At the PET-OMAD-S (machine-learned potential) level, orthorhombic W$_2$NbIr (space group Ama2, orthorhombic) shows a Hill shear modulus of 112.6 GPa, a Hill-averaged Young's modulus of 297.8 GPa, a Poisson's ratio ν$_H$ in the Hill approximation of 0.322, a longitudinal wave speed c$_L$ in a polycrystal of 5.001 km/s, a polycrystalline shear wave velocity of 2.560 km/s and a Debye characteristic temperature from elastic data of 340.4 K.

According to rigid-ion Morse (force field), tetragonal SrCaO$_2$ (space group P4/mmm, tetragonal) has a cell volume per atom of 15.3 Å^3/atom.

At the SG4 level, hexagonal Zr$_2$ZnN (space group P6$_3$/mmc, hexagonal) shows a formation enthalpy of -1.04 eV per atom.

At the HSE level, tetragonal Nb$_8$Ag (space group I4/mmm, tetragonal) (under biaxial strain of -1% in the (001) plane) shows a mean density of states in a window of roughly ±0.2 eV centred on E$_F$ of 0.759 states/eV per atom, an E(ε) − E(0) of 2.685 meV/atom and a direction-averaged in-plane stress σ$_{ip}$ (positive for tension) of -2.493 GPa.

At the DFT-LDA level, Li3MoO3F3 (space group R3) shows a cell volume per atom of 9.6 Å^3/atom.

At the MS-PBEl level, tetragonal BGe$_2$P (space group I-42d, tetragonal) shows a cell volume per atom of 16.9 Å^3/atom.

According to GGA-PBEsol, rock-salt NaCl (space group Fm-3m, cubic) has a mass density of 2.200 g cm⁻³, a mean nearest-neighbour distance of 2.804 angstrom, a lattice constant a of 5.608 angstrom and an average nearest-neighbor distance at the 6-coordinate Cl site of 2.804 angstrom. Experimentally, it has a density of 2.17 g/cm³ (halite, 298 K) and a = 5.639 Å (single crystal, equal to 2d of 200 planes).

According to GGA-PBEsol, ScRbGeCl₆ (space group #149) ((101̄0) biaxial strain, ε = -2.25%) has a lowest Γ-point phonon frequency excluding acoustic modes (imaginary reported as negative) of 20.39 1/cm.

According to DD-r2SCANH, monoclinic I (space group P2/c, monoclinic) ((001)-plane biaxial strain: +2%, cell clamped out of plane) has a calculated energy gap of 1.38 eV. When unstrained I (Cmce) is measured, the band gap is 1.35 eV (electrical and photoconductivity measurements).

According to r²SCAN, Zn$_2$SiO$_4$-III (under biaxial strain of +0.5% in the (010) plane) has an E(ε) − E(0) of 0.250 meV/atom and a direction-averaged in-plane stress σ$_{ip}$ (positive for tension) of 0.639 GPa.

According to GGA-PBEsol, β-SrCN$_2$ (space group R-3m, rhombohedral) (P = 4 GPa) has a lattice constant a of 3.841 angstrom, a lattice parameter c of 14.99 angstrom, a mass density of 3.319 g cm⁻³, a mean nearest-neighbour distance of 1.563 angstrom, a shortest N–X distance (X in the first shell) of 1.233 angstrom and a distance from N to its farthest first-shell neighbor of 1.233 angstrom. As measured, SrCN2 (R-3m) at ambient pressure has a = 3.973, c = 15.028 Å (293 K, diffraction).

At the vdW-DF2 level, BaSrPdGa (space group R3m) shows a cell volume per atom of 38.6 Å^3/atom.

According to r2SCAN+SOC, tetragonal Sr$_4$Ag$_2$N (space group I4/mmm, tetragonal) has a formation enthalpy of -0.38 eV per atom.

According to GGA-PBEsol, half-Heusler YPdSb (space group F-43m) (-1.2% biaxial strain in the (001) plane) has an E(ε) − E(0) of 3.697 meV/atom and a direction-averaged in-plane stress σ$_{ip}$ (positive for tension) of -2.112 GPa.

At the HSE level, FeSi-type CrGe (remark: doubtful) shows a lowest Γ-point phonon frequency excluding acoustic modes (imaginary reported as negative) of -43.79 1/cm.

According to r²SCAN, orthorhombic MgPt$_2$Ni (space group Cmmm, orthorhombic) (shear strain of +4.5% between the [010] and [100] directions) has a lowest Γ-point phonon frequency excluding acoustic modes (imaginary reported as negative) of 64.97 1/cm.